DFT results

Na₃BiSe₃ [P2₁3], at a pressure of 0.5 GPa; hybrid DFT (HSE06); theoretical band gap 2.52 eV
ZrMoN₂ [P3̄m1]; WC (remark: doubtful); electronic density of states near the Fermi level (within about 0.2 eV) 0.322 states/eV per atom; average vF 3.480 10⁵ m/s
Ni₃Sn₂Sb₂ [Cm]; SevenNet-0 (machine-learned potential); bulk modulus B 88 GPa
Na₄I₃Cl [Pm3̄m]; DFT (PBE); bulk modulus B 16 GPa
BaAl2ZrO6 [I-42m]; rigid-ion Morse (force field) (remark: without LO-TO splitting); ω_max(Γ) 828 cm^-1
SrCaSn₂O₆ [Fm3̄m], at a pressure of 7.5 GPa; DFT (r2SCAN) (remark: doubtful); hole eff. mass (directional harmonic avg.) 1.000 m0
InPS₂Te₂ [C2]; PBE+D3(BJ) (remark: doubtful); b-axis lattice constant 9.517 angstrom
cesium magnesium trichloride (CsMgCl₃) [P6₃/mmc]; hybrid DFT (HSE06); theoretical band gap 6.81 eV; vs experimental value: band gap = 8.5 eV
cubic lanthanum aluminum oxide [Pm3̄m]; optB86b-vdW (remark: without LO-TO splitting); ω_max(Γ) 671 cm^-1
Mg₂SnSiN₄ [C2]; revTPSS; theoretical direct gap Eg,dir 2.144 eV
AgTe [F4̄3m]; SCAN; electronic density of states near the Fermi level (within about 0.2 eV) 0.858 states/eV per atom; average vF 5.683 10⁵ m/s
Na₂Hf₃Cl₈ [R3m], +4.5% (112̄0) biaxial strain; MACE-MPA-0 (machine-learned potential); mean atomic volume 25.2 Å3/atom
Cd2AsI [P3m1]; AM05 (remark: without LO-TO splitting); ω_max(Γ) 212 cm^-1
LuScSi2O7 [C2], +1.5% biaxial strain in the (001) plane; DFT (PBEsol); strain energy per atom 3.608 meV/atom; half-trace of the in-plane stress tensor (compression negative) 3.379 GPa
InAl4BN6 [P3m1]; DFT (PBEsol); hole eff. mass (directional harmonic avg.) 0.740 m0
Mo2SeS3, sheet, -0.8% biaxial strain in its plane; PW91; theoretical direct gap Eg,dir 1.673 eV